{"compound": "barium tin oxide (BaSn2O3)", "space_group": "C2/c, no. 15", "method": "r²SCAN", "lattice constant a [Å]": 5.691, "lattice constant b [Å]": 10.82, "lattice constant c [Å]": 8.150, "density [g/cm³]": 5.593, "mean distance to the nearest neighbour [Å]": 2.163, "β of the conventional cell [°]": 90.76}
{"compound": "intermetallic CaCd3", "space_group": "Pm-3m, no. 221", "method": "GGA-PBEsol", "density [g/cm³]": 6.624, "mean distance to the nearest neighbour [Å]": 3.222, "lattice constant a [Å]": 4.556, "mean distance from the Cd site to its 12 nearest neighbours [Å]": 3.222}
{"compound": "intermetallic HfCrPt4", "space_group": "Pmmm, no. 47", "system": "cell parameters taken from HfMoPt4", "method": "WC", "magnetic moment [μB per atom]": 0.34}
{"compound": "TiZrPtS6", "space_group": "P3m1", "method": "rVV10", "elastic constant C33 [GPa]": 41.91, "elastic constant C44 [GPa]": 13.95, "Poisson's ratio (Hill average)": 0.241}
{"compound": "Sc2OSeF2", "space_group": "R-3m", "system": "on the lattice of Lu2OSeF2", "method": "GGA-PBEsol", "computed smallest direct gap [eV]": 1.712}
{"compound": "SrLaPSe", "space_group": "R3m, no. 160", "system": "(0001)-plane biaxial strain: +1.6%", "method": "GGA-PBEsol", "remark": "without LO-TO splitting", "highest zone-center phonon [cm⁻¹]": 232}
{"compound": "Ir4Sb4Se3S", "space_group": "R3", "system": "on the lattice of Ir4Bi4Se3S", "method": "mBJ", "computed smallest direct gap [eV]": 1.710}
{"compound": "ZrMo2O8", "space_group": "C2/m", "system": "+1.12% shear strain between [100] and [010]", "method": "r2SCAN+D3(BJ)", "remark": "without LO-TO splitting", "highest zone-center phonon [cm⁻¹]": 998}
{"compound": "ScAgS2", "space_group": "P-3m1", "method": "PET-OMAD-S (machine-learned potential)", "bulk modulus [GPa]": 83}
{"compound": "Ba2AsTaO6", "space_group": "Fm-3m", "method": "LDA", "mean electronic relative permittivity": 6.165, "long-wavelength refractive index (mean over directions)": 2.483, "birefringence (extraordinary less ordinary index)": 0.000}
{"compound": "CuAlC4N4", "space_group": "P-43m, no. 215", "method": "SevenNet-0 (machine-learned potential)", "formation energy [eV per atom]": 0.17}
{"compound": "HgMg3STe3", "space_group": "P3m1, no. 156", "method": "r2SCAN+rVV10", "hole mass (harmonic mean over directions) [m_e]": 0.272}
{"compound": "barium yttrium tantalum oxide (Ba2YTaO6)", "space_group": "C2/m, no. 12", "method": "M05", "computed smallest direct gap [eV]": 6.199, "expt.": "Ba2YTaO6 (Fm-3m): band gap = 4.6 eV (powder, diffuse reflectance)"}
{"compound": "ZrSe2Br2", "space_group": "C2/m, no. 12", "method": "PET-OMAD-S+D3(BJ) (machine-learned potential)", "lowest optical phonon at the zone centre (negative if imaginary) [cm⁻¹]": 60.06}
{"compound": "CsAgPo", "space_group": "P4/nmm, no. 129", "system": "(001)-plane biaxial strain: +1%", "method": "HSE06", "computed smallest direct gap [eV]": 1.066}
{"compound": "9R Cu", "method": "r2SCAN+rVV10", "density of states within about 0.2 eV of the Fermi level [states/eV per atom]": 0.292, "mean Fermi velocity [10⁵ m/s]": 10.56, "Drude plasma energy (mean over directions) [eV]": 8.927, "Drude plasma energy (in the basal plane) [eV]": 8.906, "Drude plasma energy (along c) [eV]": 8.967, "resistivity times mean free path, ρλ (mean over directions) [10⁻¹⁶ Ω m²]": 6.788, "expt.": "Cu (Fm-3m): plasma energy = 9 eV (approximate, Drude plasma energy), plasma energy = 8.88 eV (Drude fit to measured dielectric function), plasma energy = 8.7 eV (Drude fit with constant interband permittivity)"}
{"compound": "thallium gallium aluminum antimonide (TlGa3Al2Sb6)", "space_group": "P3m1, no. 156", "method": "r2SCAN+rVV10", "remark": "doubtful: it includes the strain energy of another functional's geometry", "formation energy [eV per atom]": -0.12}
{"compound": "mercury gold bismuth arsenide (HgAuBi2As2)", "space_group": "Pm, no. 6", "method": "HSE06", "remark": "doubtful: this method may have relaxed the cell to another structure than the given one", "density of states within about 0.2 eV of the Fermi level [states/eV per atom]": 0.277}
{"compound": "thortveitite (Sc2Si2O7)", "space_group": "C2/m, no. 12", "method": "PET-OMAD-S (machine-learned potential)", "volume [Å³ per atom]": 11.5, "expt.": "volume = 11.47 Å³/atom (diffraction)"}
{"compound": "ordered AlAs0.2Sb0.8", "space_group": "R3m, no. 160", "system": "uniaxial ε_[1-100] = +3%, ε⊥ = 0", "method": "PET-OMat-S (machine-learned potential)", "energy relative to the unstrained cell [meV/atom]": 7.426, "uniaxial stress, positive in tension [GPa]": 2.681}
{"compound": "Ag2SiTe3", "space_group": "C2/c", "method": "GGA-PBEsol", "lowest optical phonon at the zone centre (negative if imaginary) [cm⁻¹]": -32.42}
{"compound": "rubidium thallium lead chloride (RbTlPb2Cl6)", "space_group": "R3, no. 146", "method": "GGA-PBEsol", "volume [Å³ per atom]": 33.3}
{"compound": "intermetallic ZrZnAl2", "space_group": "P4/mmm, no. 123", "system": "cell parameters taken from ZrAuAl2", "method": "MS-PBEl", "density of states within about 0.2 eV of the Fermi level [states/eV per atom]": 0.257}
{"compound": "Sn2TeS6", "space_group": "P-31m, no. 162", "method": "r2SCAN+D3(BJ)", "lattice constant a [Å]": 6.424, "lattice constant c [Å]": 5.974, "density [g/cm³]": 4.335, "mean distance to the nearest neighbour [Å]": 2.585, "mean distance from S to its 3 nearest neighbours [Å]": 2.606}